DFT results

formula	symmetry	case	experimental value	functional	remark	cell volume per atom [A^3/atom]
Ti4CN3	Cmmm, no. 65	+1.6% biaxial strain in the (010) plane	-	PBEsol	-	9.7
Pb2Si3C5	P3m1	-	-	PET-OMat-S (machine-learned potential)	-	13.6
tiemannite (mercury selenide)	-	+2.4% biaxial strain in the (001) plane	unstrained HgSe (F-43m): volume = 27.98 Å³/atom (diffraction)	Stillinger-Weber (force field)	-	28.7
LiH	Fm-3m	-	volume = 8.45 Å³/atom (diffraction)	PBEsol+D3(BJ)	-	7.3
half-Heusler LiInGe	-	-	-	PBE	-	22.0
KH2PO3Te	Cm	-	-	LDA	-	15.1
cubic Rb3Bi	-	+0.8% uniaxial strain along [110]	-	PET-OMAD-S (machine-learned potential)	-	44.2
TiNi4Al	F-43m, no. 216	-0.8% biaxial strain in the (001) plane	-	r2SCAN	-	11.9
PtTi	P213	-	PtTi (Pm-3m): volume = 16.26 Å³/atom (diffraction)	r2SCAN	-	16.2
La2FeAlO6	Fm-3m	at 12 GPa	-	SevenNet-l3i5 (machine-learned potential)	-	10.9
BaSrZr2O6	Pmm2, no. 25	-	-	rigid-ion Morse (force field)	doubtful	14.6
Fe7Ni	Im-3m, no. 229	-0.8% biaxial strain in the (111) plane	-	EAM (force field)	-	11.3
LiLaV2O7	I-4m2, no. 119	-	-	PBEsol+U	-	11.7
B1 indium antimonide	-	-1% uniaxial strain along [111]	unstrained InSb (F-43m): volume = 33.98 Å³/atom (diffraction)	PET-MAD-S 1.6 (machine-learned potential)	-	28.0
SnCuO2	P4mm, no. 99	at 4 GPa	-	LDA	-	12.5
ScTaPd2Ge2	R3m, no. 160	-	-	BLYP	-	19.6
Cs6ZnSnTe6	Cm, no. 8	-	-	PET-OMat-S+D3(BJ) (machine-learned potential)	-	47.9
Mo4S2Se3Te3	P3m1, no. 156	-	-	r2SCAN+rVV10	-	21.7
WMoN	R3m	-	-	PBE	-	12.2
4H-silicon carbide	P63mc, no. 186	at 2 GPa	SiC (R3m) at ambient pressure: volume = 10.35 Å³/atom (diffraction)	Vashishta (force field)	-	10.2
Ti2Nb3N5	R-3m	+0.5% biaxial strain in the (11-20) plane	-	PBE	-	10.4
CuBiS3	R-3c, no. 167	at 6 GPa	-	rev-vdW-DF2	-	19.1
cubic Sr2NiWO6	Fm-3m	-	Sr2NiWO6 (I4/m): volume = 12.22 Å³/atom (diffraction)	PBEsol	-	12.1
TiNbS3Se	P3m1, no. 156	-	-	rev-vdW-DF2	-	19.8